DFT results

Crystal & Space group & System & Theory & Remark & Result & experiment \\
\hline
LiZnP & F-43m & - & rVV10 & - & formation energy -0.57 eV/atom & - \\
layered LiCoO2 & R-3m & - & LDA & without LO-TO splitting & highest zone-center phonon frequency 604 cm-1 & highest zone-centre phonon 595 cm⁻¹ (rhombohedral layered, Raman spectroscopy) \\
fluorite-type YH2 & - & - & r2SCAN+rVV10 & - & volume 11.6 Å³/atom & volume 12.02 Å³/atom (diffraction) \\
omeiite (OsAs2) & Pnnm & - & r2SCAN0 & - & calculated band gap 2.07 eV & optical gap 0.9 eV (298 K, approximate, diffuse reflectance) \\
hexagonal perovskite Ba5Ta4O15 & - & r2SCAN-optimized structure & mBJ & - & calculated least direct gap 4.25 eV & - \\
1T-SnS2 & - & - & OFR2 & - & formation energy -0.47 eV/atom & formation enthalpy -168 kJ/mol, or -0.58 eV/atom (trigonal) \\
Cu2Sb & P4/nmm & - & PET-OMATPES (a learned potential that was trained on r2SCAN), at its own relaxed structure and not DFT's & - & formation energy 0.02 eV/atom & formation enthalpy -12.6 kJ/mol (298 K) \\
UAs2 & P4/nmm & - & r2SCAN+D3 & - & lattice constant a 3.965 Å; lattice constant c 8.183 Å & a = 3.954, c = 8.116 Å (Cu2Sb type (C38), X-ray powder diffraction) \\